compound & symmetry & case & observed & method & calculated E$_{gap}$ [eV] \\
\hline
rhombohedral AgLa$_2$C & R$\bar{3}$m & - & - & mBEEF & 0.00 \\
monoclinic Y$_4$ZnSe$_7$ & Cm & - & - & GW (G₀W₀@PBEsol) & 1.37 \\
monoclinic ordered Al$_{0.5}$In$_{0.5}$GaNAs & Pm & - & - & HISS & 0.99 \\
tetragonal Al$_3$GaIn$_2$As$_6$ & P$\bar{4}$m2 & lattice fixed to that of In$_2$GaAl$_3$Sb$_6$ & - & HSE06 & 0.00 \\
PbHg4Se5 & Imm2 & - & - & HSE06 & 1.06 \\
hexagonal MoN$_2$ & P6$_3$/mmc & uniaxially strained by +1.6% along [1$\bar{1}$00] & - & HSE06 & 1.51 \\
Ti2MoAu & P4/mmm & - & - & HSEsol & 0.00 \\
rhombohedral InSiP & R3m & - & - & DD-PBE0 & 1.24 \\
trigonal Ta$_2$SrBa$_3$O$_9$ & P$\bar{3}$m1 & (0001) plane strained biaxially by +1% & - & EV93 & 3.67 \\
orthorhombic MgSrSi & Pnma & - & - & HSE06 & 0.36 \\
rock-salt SnAs & Fm$\bar{3}$m & under an applied pressure of 3 GPa & - & LDA & 0.00 \\
anatase TiO$_2$ & - & - & band gap = 3.2 eV (anatase) & CAM-B3LYP & 6.60 \\
triclinic VRbOBr$_3$Cl & P1 & - & - & r2SCAN & 1.07 \\
tetragonal CuAuSrGe$_2$ & I$\bar{4}$m2 & (001) in-plane biaxial strain of +2.25%, no out-of-plane cell relaxation & - & HSE06 & 0.00 \\
triclinic Pt$_2$Sc$_2$MgLi & P$\bar{1}$ & - & - & vdW-DF3-opt2 & 0.00 \\
orthorhombic AuNa$_2$KS$_2$ & Pnnm & - & - & HSE06 & 3.24 \\
cubic BiCo$_4$In$_4$Sb$_3$ & P$\bar{4}$3m & uniaxially strained by +1% along [110] & - & OFR2 & 0.00 \\
orthorhombic ordered Sc$_{0.5}$Al$_{0.5}$N & Pmmn & uniaxially strained by +3% along [100] & - & WC & 0.84 \\
monoclinic Al$_2$GaAs$_2$P & Cm & - & - & evGW0@r²SCAN & 2.17 \\
cubic ordered Mg$_{0.75}$Hg$_{0.25}$S & P$\bar{4}$3m & - & - & LDA & 1.97 \\
C40 CrSi2 & P6222 & - & band gap = 0.3 eV (approximate value) & r²SCANh & 1.20 \\
cubic GaPtRhMn & F$\bar{4}$3m & lattice fixed to that of MnRhPtAl & - & WC & 0.00 \\
β-Sn & I4$_1$/amd & (100) plane strained biaxially by -1.2% & unstrained Sn (I41/amd): band gap = 0 eV (a metal, no gap) & r2SCAN & 0.00 \\
tetragonal HfSi$_3$C$_4$ & P$\bar{4}$m2 & - & - & HSE06 & 1.41 \\